Al7BN8 (Cm, #8), point defect Be(i) by the study of a defect (r²SCAN, against HSE06's band edges) => E_f(defect) at E_F = (E_V + E_C)/2 for the most favorable chemical potentials 1.33 eV, midgap interstitial formation energy E_form relative to the elemental phase 1.09 eV
CsMgI3 (P63/mmc, #194) by r²SCAN+rVV10 => formation energy -1.48 eV per atom
(01-1) In8W(PF6)7F6 surface (P-1, #2) by DFT-r2SCAN => surface energy 0.07 J m-2
(110) fcc Au surface by RPBE => surface energy 0.60 J m-2 [measured: Au (fcc, Fm-3m): mean surface energy 1.4 J/m² (solid surface tension)]
Ni3Ga7 (Im-3m), (110) surface, no spin by DFT-r2SCAN => surface energy 1.29 J m-2
Sr2CuGa3 (Fmmm, #69) by DFT-r2SCAN => formation energy -0.43 eV per atom
Sn2Sb2Te4S (P-3m1, #164) by r²SCAN+rVV10 => calculated E_g 0.00 eV
Ge8Se7S (P-1) by r²SCAN+D4 => net magnetic moment μ 0.00 μ_B/atom
Ca2GdO3 (Immm, #71) by r²SCAN+rVV10 => formation energy -3.16 eV per atom
CaPdTeO6 (P-31c, #163) by r²SCANh => mean atomic volume 12.8 Å³/atom
ZrCuCd (P4/nmm), (001) surface by DFT-r2SCAN => WF 3.56 eV
ZnGa2SiP4 (I-42m, #121) by DFT-r2SCAN => calculated E_g 1.73 eV
Pd2Ge (I4/mmm, #139) by DFT-r2SCAN => mean atomic volume 16.4 Å³/atom
half-Heusler TiNiSn (F-43m, #216) by r²SCAN+rVV10 => bulk modulus K 141 GPa [measured: bulk modulus 124.9 GPa]
C4N5S3 (P-1, #2) by DFT-HSE06 => calculated E_g 1.11 eV
(112) ZrTi2S surface (Cmcm, #63) by DFT-r2SCAN => WF 3.73 eV
Ta4GaSi (I422, #97) by DFT-r2SCAN => modulus of rigidity (G) 131 GPa, E 327 GPa
GaZr3N2 (P63/mmc, #194) by DFT-HSE06 => calculated E_g 0.00 eV
PbSnTe2 (P4/mmm) by r²SCANh => net magnetic moment μ 0.00 μ_B/atom
TmMoO4 (P-1, #2) by DFT-r2SCAN => ρ 7.25 g cm⁻³, E_compound − E_competing phases 72 meV/atom
rock-salt-derived Mg2NbN3 (C2/m, #12) by DFT-r2SCAN => ρ 4.88 g cm⁻³, E_compound − E_competing phases 17 meV/atom, atomization energy per atom 5.26 eV per atom
Mg3BN3 (P4/mmm, #123), point defect Cu(Mg) by the study of a defect (r²SCAN, against HSE06's band edges, with one trapped carrier's self-interaction removed) => E_f(defect) at E_F = (E_V + E_C)/2 for the most favorable chemical potentials 1.25 eV, defect formation energy E_f (most stable site, E_F at mid-gap, growth conditions favoring the defect) 1.25 eV
Y4GeTe3 (Cmmm, #65) by r²SCAN+rVV10 => modulus of rigidity (G) 40 GPa, E 100 GPa
Bi4Te5S (Cm, #8) by DFT-HSE06 => calculated E_g 0.86 eV